Computed values

Crystal	Symmetry	System	Theory	Remark	Result	experiment
ZnMnTe2	Cm	-	DFT (PBE)	-	net magnetization 0.00 μ_B/atom	-
Sn2WReS8	#25	-	DFT-LDA	doubtful: the cells may differ in a second way, such as a distortion that only some of them made, so their differences needn't come from the stated change	E_form -0.50 eV/atom	-
ordered RbTa0.5Nb0.5O3	#225	-	MACE-MPA-0 (machine-learned potential)	-	isotropic shear modulus μ (Hill approximation) 113.0 GPa; Hill-averaged Young's modulus 277.0 GPa; elastic constant C11 344.6 GPa; elastic constant C12 80.79 GPa; elastic constant C44 101.8 GPa; Poisson's ratio (Voigt–Reuss–Hill average) 0.226	-
ordered InTe0.5Se0.5	#123	-	r2SCAN meta-GGA	doubtful	average DOS within approximately ±0.2 eV of the Fermi level 0.476 states/eV per atom; Fermi-surface average of vF 6.842 10⁵ m/s	-
hexagonal rhenium diboride	-	+2% strain applied along the [1-100] axis	PET-OMat-S (machine-learned potential)	-	average volume per atom 9.3 Å³/atom	unstrained ReB2 (P63/mmc): volume 9.08 Å³/atom (diffraction)
HfTa	#65	-	LDA+SOC	-	calculated electronic band gap 0.00 eV	-
AgAl	Fd-3m	-	DFT-LDA	-	average volume per atom 16.2 Å³/atom	AgAl (R-3m): volume 17.18 Å³/atom (diffraction)
face-centered cubic iridium	-	-	RPBE	-	average volume per atom 14.6 Å³/atom	volume 14.15 Å³/atom (diffraction)